Calculated properties

## Mo2NbTi (space group Imm2), +1.6% [100] uniaxial strain, lateral dimensions fixed
DFT-r2SCAN results
mean distance to the nearest neighbour: 2.723 Å
shortest distance from Ti to its first shell of neighbours: 2.755 Å
longest distance from Ti to its first shell of neighbours: 3.239 Å

## GeGa2Te4 (space group R3m), +0.8% biaxial strain in the (0001) plane
rev-vdW-DF2 results
lattice constant a: 4.107 Å
lattice constant c: 39.25 Å
density: 6.278 g/cm³
mean distance to the nearest neighbour: 2.812 Å
shortest distance from Ga to its first shell of neighbours: 2.751 Å
longest distance from Ga to its first shell of neighbours: 3.058 Å

## PbSSeZn (space group P3m1)
LAK results
mean electron mass: 0.49 m_e

## AsInPt6 (space group P4/mmm)
PET-MAD-S 1.6 (machine-learned potential) results
shear modulus (Hill average): 37.82 GPa
Young's modulus (Hill average): 106.3 GPa
elastic constant C11: 218.7 GPa
elastic constant C12: 182.2 GPa
elastic constant C13: 163.5 GPa
elastic constant C33: 229.3 GPa

## MgZnO2 (space group P3m1)
DFT (LDA) results
computed band gap: 2.45 eV
observed: MgZnO2 (alloy, P63mc): band gap 4.5 eV (film)

## Bi2FeO6Ru (space group R3), +3.6% [0001] uniaxial strain, lateral dimensions fixed
DFT-r2SCAN results
density of states within about 0.2 eV of the Fermi level: 0.596 states/eV per atom
spin polarisation near the Fermi level: 4.94 %
largest spin moment on one atom: 3.927 μB

## Cu3Co (space group Fm-3m)
DFT-PBEsol results
remark: not the ground state
density of states within about 0.2 eV of the Fermi level: 1.447 states/eV per atom
mean Fermi velocity: 1.619 10⁵ m/s
spin polarisation near the Fermi level: -75.70 %
largest spin moment on one atom: 1.316 μB

## GaAl6P7 (space group Cm), -1% biaxial strain in the (010) plane
MACE-MPA-0+D3(BJ) (machine-learned potential) results
energy relative to the unstrained cell: 2.340 meV/atom
mean in-plane stress, positive in tension: -1.859 GPa

## HfPtS4 (space group P2/m), (100)-plane biaxial strain: +1.5%
CHGNet 0.3.0+D3(BJ) (machine-learned potential) results
remark: doubtful: it relaxed to a cell whose proportions differ from the given one's by over 8%
energy relative to the unstrained cell: 2.657 meV/atom
mean in-plane stress, positive in tension: 1.379 GPa

## AlB3N4 (space group P-4m2)
PBE0@PBE results
computed band gap: 5.36 eV

## CdCoO3 (space group Pm-3m)
DFT-PBEsol results
remark: doubtful
net moment: 0.49 μB/atom

## CaO
MACE-MPA-0 (machine-learned potential) results
bulk modulus: 107 GPa
observed: bulk modulus 111 GPa (lime, 298 K, isothermal)